First-principles data

When AgCuHgGeSe4 in I-4 ((100) biaxial strain, ε = -0.5%) is calculated with r²SCAN (remark: without LO-TO splitting), the top zone-centre optical mode is 260 1/cm.
When VFeO3 in R3c is calculated with GGA-PBEsol (remark: doubtful), the DOS within ~0.4 eV of EF is 0.592 states/eV per atom, the electron spin polarization in an energy window around EF is -89.38 %, the modulus of rigidity (Hill average) is 54.02 GPa, the Hill-averaged Young's modulus is 149.8 GPa, the largest on-site spin moment is 3.477 μB and the formation energy referenced to the R-3c phases of Fe2O3 and V2O3 is -20.88 meV atom⁻¹.
When In4Bi3P in P-43m is calculated with r²SCAN, the cell volume per atom is 35.0 A^3/atom.
We ran r²SCAN+D3(BJ) on YVS4 in P-1 (at a pressure of 1 GPa) and found that its calculated Eg^dir is 1.619 eV.
We ran DFT-LDA on Ti4WCo3 in P4/mmm and found that its cell volume per atom is 13.0 A^3/atom.
We ran HSE on MgSc2O in R-3m and found that its elastic Debye temperature θD is 498.0 K.
We ran MS1 on AuC2N3 in Cmcm and found that its calculated electronic band gap is 2.27 eV.
We ran DFT-LDA on NaMoCl6 in R-3 and found that its cell volume per atom is 22.2 A^3/atom.
We ran PET-OMat-S (machine-learned potential) on ScCa2BiO6 in R3 (+3.38% shear strain between [0001] and [11-20]) and found that its E_strain is 3.169 meV atom⁻¹ and its shear stress is 2.175 GPa.
We ran r²SCAN on NbTiGe in I4/mmm and found that its cell volume per atom is 16.4 A^3/atom.
When MgHg2WN4 in I-42m is calculated with GGA-PBEsol (remark: doubtful), the average ε∞ is 9.070 and the direction-averaged n(0) is 3.012.
We ran HSE on cubic barium disilicide (ε = +1.5% along [001], all other strain components zero) (remark: without LO-TO splitting) and found that its top zone-centre optical mode is 359 1/cm. As measured, BaSi2 (orthorhombic, Pnma) has a highest zone-centre phonon of 486 cm⁻¹ (film, Raman microscopy).
We ran r²SCAN on Ag2Al2SSe3 in C2 (+2.4% axial strain in the [100] direction) and found that its lattice constant a is 12.52 Å, its b is 5.911 Å, its cell length c is 5.852 Å, its theoretical density is 4.696 g/cm^3, its mean distance to the closest neighbouring atom is 2.390 Å and its d_min(S–first shell) is 2.280 Å.
When Cs2SnCl5Br in I4mm is calculated with PBEsol+D3, the cell volume per atom is 30.9 A^3/atom.
When AlB2-type yttrium disilicide is calculated with TPSS, the DOS within ~0.2 eV of EF is 0.570 states/eV per atom and the average electron speed at the Fermi level is 7.172 10⁵ m/s.
We ran HSEsol on CaNi2P2 in Fmmm (at the lattice parameters of SmNi2P2) and found that its calculated electronic band gap is 0.00 eV.
When BaYPt2 in P4/mmm is calculated with PET-MAD-S 1.6 (machine-learned potential), the frequency of the lowest Γ-point optical mode (negative values denote imaginary frequencies) is 54.64 1/cm.
We ran r²SCAN on MnIn in P6/mmm (+2% uniaxial strain along [11-20], other dimensions held) (remark: without LO-TO splitting) and found that its top zone-centre optical mode is 243 1/cm.
When indium(III) antimonide in P4/nmm is calculated with r²SCAN (remark: doubtful: it relaxed to a cell whose proportions differ from the given one's by over 8%), the cell volume per atom is 30.0 A^3/atom. In the lab, InSb (F-43m) shows a volume of 33.98 Å³/atom (diffraction).
We ran WC on zinc metavanadate in Amm2 ((001) biaxial strain, ε = +2%) and found that its cell volume per atom is 15.0 A^3/atom. Experimentally, unstrained ZnV2O6 (C2) has a volume of 11.07 Å³/atom (diffraction).
We ran SevenNet-0 (machine-learned potential) on CuScSi2O6 in R32 and found that its cell volume per atom is 8.9 A^3/atom.
When AuAlSe2 in R-3m is calculated with r²SCAN, the ΔHf is -0.62 eV atom⁻¹.
We ran GGA-PBEsol on KLiTa2O6 in Pmm2 and found that its lattice constant a is 3.971 Å, its b is 7.938 Å, its cell length c is 3.985 Å, its theoretical density is 6.662 g/cm^3 and its mean distance to the closest neighbouring atom is 2.028 Å.
When La2Y2PSbBi2 in P2/m is calculated with MS-PBEl, the DOS within ~0.2 eV of EF is 0.144 states/eV per atom.